DFT results

SiGe4C (P3m1) by r²SCAN -> average volume per atom 18.7 Å^3/atom
ordered Ba0.5Sr0.5TaNO2 (I4mm) by r²SCAN -> average volume per atom 13.9 Å^3/atom
PdIn3Zn4 (P4/mmm) by WC -> average volume per atom 18.1 Å^3/atom
MgScHf (I4mm) by PET-MAD-S 1.6 (machine-learned potential) -> average volume per atom 22.9 Å^3/atom
strontium titanate (P21/m), +3% uniaxial strain along [001] by r²SCAN -> average volume per atom 16.6 Å^3/atom [expt.: unstrained SrTiO3 (Pm-3m): volume 11.85 Å³/atom (diffraction)]
MnCo (Pm-3m), +1.2% biaxial strain in the (110) plane by r²SCAN -> average volume per atom 11.7 Å^3/atom
Ba2Ag2S2Se (C2/m), +3% biaxial strain in the (001) plane by HSE06 -> average volume per atom 30.4 Å^3/atom
ordered Ba0.5Sr0.5I0.5Cl1.5 (R3m) by revTPSS -> average volume per atom 35.7 Å^3/atom
zinc sulfide (P63mc), at 10 GPa by Stillinger-Weber (force field) -> average volume per atom 18.4 Å^3/atom [expt.: ZnS (4-layer polytype, P63mc) at ambient pressure: volume 19.81 Å³/atom (diffraction)]
zinc-blende SiGe (F-43m), at 4.5 GPa by r²SCAN -> average volume per atom 20.3 Å^3/atom
ZnAg3 (Pm-3m) by PET-OMAD-S (machine-learned potential) -> average volume per atom 15.9 Å^3/atom
InB6P7 (Imm2) by GFN1-xTB (tight binding) -> average volume per atom 13.4 Å^3/atom
In8SnPb (C2/m), -2.4% biaxial strain in the (010) plane by HSE06 -> average volume per atom 27.1 Å^3/atom
K3AuI2 (I4/mmm) by HISS+SOC -> average volume per atom 43.5 Å^3/atom
Z-phase TaCrN (P4/nmm) by LDA -> average volume per atom 10.6 Å^3/atom
cesium lead bromide (I4/mcm) by LDA -> average volume per atom 37.1 Å^3/atom [expt.: CsPbBr3 (Pnma): volume 39.66 Å³/atom (293 K, diffraction)]